Simulation summary

crystal, symmetry, functional, isotropic shear modulus [GPa], isotropic Young's modulus [GPa], isotropic Poisson's ratio, elastic constant C11 [GPa], elastic constant C12 [GPa], elastic constant C13 [GPa], measured
A-La2O3, -, r²SCAN, 42.7, 115, 0.343, 212, 127, 85.1, -
NaClO3, "P2_13, No. 198", vdW-DF3-opt2, 16.4, 41.8, 0.277, 60.4, 16.6, 16.6, "shear modulus 13.8 GPa (cubic, 298 K, Hill average of single-crystal constants, ultrasonic pulse), Poisson's ratio 0.277 (cubic, 298 K, Hill average of single-crystal constants, resonance), C11 48.97 GPa (298 K, ultrasonic pulse superposition), C12 14.2 GPa (cubic, single crystal, 298 K)"
perovskite SnCaO3, -, r²SCAN+rVV10, 89.9, 229, 0.275, 309, 105, 126, "shear modulus 89.3 GPa (powder, ultrasonic interferometry)"
NaCl-type CsH, -, LAK, 7.01, 17.5, 0.245, 28.2, 3.0, 3.0, -
cubic RbBH4, F-43m, revPBE+D3, 7.54, 18.8, 0.249, 31.9, 2.8, 2.8, -
Pb3Bi2S6, Cmcm, revPBE+D3, 22.7, 59.9, 0.317, 95.6, 42.2, 32.8, -
Mn3O4, I41/amd, optB86b-vdW, 41.2, 112, 0.358, 239, 93.0, 99.3, -
Cu6Sn5, C2/c, HSE06+D3, 55.0, 140, 0.275, 185, 66.0, 60.5, "shear modulus 32.68 GPa (293 K, from Young's modulus and Poisson's ratio measured in compression), Young's modulus 85.56 GPa (293 K, static compression test), Poisson's ratio 0.31 (ultrasonic pulse-echo)"